DFT results

| formula | space group | case | measured | method | remark | result |
|---|---|---|---|---|---|---|
| orthorhombic CoNaF$_4$(010) | Cmmm, orthorhombic | 14.2-Å-thick slab | - | DFT (PBEsol) | - | E$_{vac}$ − E$_{CBM}$ 7.05 eV |
| CaGaGeH | P3m1 | (11-20) surface, 10.4 Å film | - | DFT-LDA | - | E$_{vac}$ − E$_{CBM}$ 3.75 eV |
| trigonal Cd$_2$HgS$_2$Se(11$\bar{2}$0) | P3m1, trigonal | 6.3-Å-thick slab | - | MACE-MPA-0 (machine-learned potential) | - | surface formation energy 0.27 J/m² |
| AlBAsSb | R3m | (11-20) surface, 3.9 Å film | - | DFT (PBE) | - | average nearest-neighbour interatomic distance 2.191 angstrom; height difference between the highest and lowest nuclei in the film 3.022 angstrom; separation of the closest pair of atoms 1.981 angstrom |
| Pb$_3$SiC$_2$ | - | neutral Pb on the Si site (PbSi) in a sheet, 24-site supercell, all Δμ = 0 relative to the elemental phases | - | DFT (PBEsol) | - | energy of formation 1.27 eV |
| rhombohedral Ni$_2$Y$_2$SiTe(11$\bar{2}$0) | R3m, rhombohedral | 4.3-Å-thick slab | - | DFT (PBE) | doubtful: it includes the strain energy of another functional's geometry | surface formation energy 1.10 J/m² |
| zirconium dioxide | - | film, in (101) orientation,, ~15 Å thick, outermost O replaced by S | - | r²SCAN+D3(BJ) | - | E$_{vac}$ − E$_{CBM}$ 4.84 eV |
| trigonal VNbN$_2$(11$\bar{2}$0) | P3m1, trigonal | 6.2-Å-thick slab | - | DFT (PBE) | - | surface formation energy 1.36 J/m² |
| W3Ni | Pm-3m | - | - | DFT (PBEsol) | - | formation energy 0.18 eV per atom |
| orthorhombic ZnPtCa$_2$(010) | Amm2, orthorhombic | 8.4-Å-thick slab | - | DFT (PBE) | - | surface formation energy 0.69 J/m² |
| rhombohedral Pb$_5$S$_3$SeTe(11$\bar{2}$0) | R3m, rhombohedral | 8.6-Å-thick slab | - | HSEsol | - | ionization energy 5.01 eV |
| tetragonal Sn$_4$Pb | I$\bar{4}$m2, tetragonal | - | - | DFT (PBEsol) | - | volume 36.3 Å³/atom |
| half-Heusler PdScSb(110) | - | 11.1-Å-thick slab | - | PET-OMAD-S (machine-learned potential) | - | surface formation energy 1.32 J/m² |
| α-germanium monoselenide | - | free-standing 2D crystal, 3L | GeSe (Pnma): electron affinity = 4.27 eV (ionisation energy less the band gap) | rev-vdW-DF2 | - | E$_{vac}$ − E$_{CBM}$ 3.83 eV |
| orthorhombic Nb$_2$HfSr$_3$O$_9$ | Cmmm, orthorhombic | - | - | MACE-MPA-0 (machine-learned potential) | - | volume 13.8 Å³/atom |
| monoclinic PtPdGeSi | Cm, monoclinic | - | - | DFT (PBEsol) | - | density of electronic states g(E) within roughly 0.4 eV on either side of the Fermi level 0.263 states/eV per atom |
| cubic In$_2$FeO$_4$ | Fd$\bar{3}$m, cubic | - | - | DFT (PBEsol) | - | volume 12.8 Å³/atom |
| monoclinic ordered Bi$_2$S$_{1.5}$Te$_{1.5}$ | Cm, monoclinic | - | - | DFT-LDA | - | directional harmonic mean hole mass ⟨1/m$_h$*⟩⁻¹ 0.332 m_0 |
| hcp Ag | P63/mmc | neutral Ag interstitial, under -0.75% of biaxial strain in the (0001) plane, 36-atom cell, from the pure elements | - | r2SCAN meta-GGA | doubtful: it includes the strain energy of another functional's geometry | energy of formation 2.94 eV |
| tetragonal tungsten trisulphide | P4/ncc, tetragonal | free-standing 2D crystal, 2L | - | DFT-LDA | - | E$_{vac}$ − E$_{CBM}$ 4.88 eV |
| ZrTe2 | P-3m1 | under -0.75% of biaxial strain in the (0001) plane | - | PBE+D3(BJ) | - | density of electronic states g(E) within roughly 0.4 eV on either side of the Fermi level 0.354 states/eV per atom |
| orthorhombic SnBaGe$_2$ | Cmcm, orthorhombic | - | - | revPBE+D3(BJ) | - | volume 27.2 Å³/atom |
| monoclinic cadmium metavanadate | C2/m, monoclinic | - | - | r2SCAN meta-GGA | - | calculated minimum direct band gap 2.883 eV |
| monoclinic ordered NiCl$_{1.5}$Br$_{0.5}$ | C2/m, monoclinic | - | - | DFT (PBE) | - | net spin moment 0.67 Bohr magnetons per atom |